Calculated properties

When F$_{4}$GaRb (I$\bar{4}$m2) is calculated with GGA-PBE, the static k value is 6.3. We ran r²SCAN on C$_{4}$Ta$_{3}$Zr (R$\bar{3}$m) and found that its electronic density of states near the Fermi level (within about 0.2 eV) is 0.269 states/eV per atom. When O$_{10}$Ta$_{3}$V (Pm) (at 10 gigapascals) is calculated with r²SCANh, the calculated band gap E$_{g}$ is 2.65 eV. When K$_{2}$SnTe$_{3}$ (Cmce) is calculated with PBE+D3, the calculated band gap E$_{g}$ is 0.81 eV. We ran PET-OMat-S (machine-learned potential) on Co2Ag3Cu (P2/m) and found that its volume is 14.7 Å3/atom. When Ge$_{2}$Si (Imm2) is calculated with PET-OMAD-S (machine-learned potential), the compression modulus is 71 GPa. When BiGaSe2Te (R3m) is calculated with GGA-PBEsol (remark: doubtful: so small a gap may close between the k-points), the calculated band gap E$_{g}$ is 0.03 eV. We ran PBE+D3(BJ) on Pt$_{3}$Se$_{5}$Te$_{3}$Zr (P3m1) (biaxially strained by +2% in the (0001) plane, cell otherwise fixed) and found that its electronic density of states near the Fermi level (within about 0.4 eV) is 0.336 states/eV per atom, its E$_{strained}$ − E$_{unstrained}$ is 10.07 meV/atom and its average in-plane normal stress (+ tensile, − compressive) is 3.409 GPa. We ran LDA on In2NSb (P-4m2) and found that its frequency of the lowest Γ-point optical mode (negative values denote imaginary frequencies) is 52.15 cm⁻¹. When N$_{8}$Nb$_{5}$Ta$_{3}$ (Imm2) (+2.4% strain along [001], no Poisson relaxation) is calculated with GGA-PBE, the mean NN distance is 2.219 Å, the min. Nb–1NN distance is 2.226 Å and the d$_{max}$ from Nb to its first coordination shell is 2.269 Å. When CaClH (P4/nmm) (lattice parameters set to SrHCl values) is calculated with GGA-PBE (remark: without LO-TO splitting), the maximum zone-center phonon frequency (no LO-TO splitting) is 888 cm⁻¹. When rock-salt HLi is calculated with WC, the volume is 8.1 Å3/atom. In experiments on it, the volume is 8.45 Å³/atom (diffraction).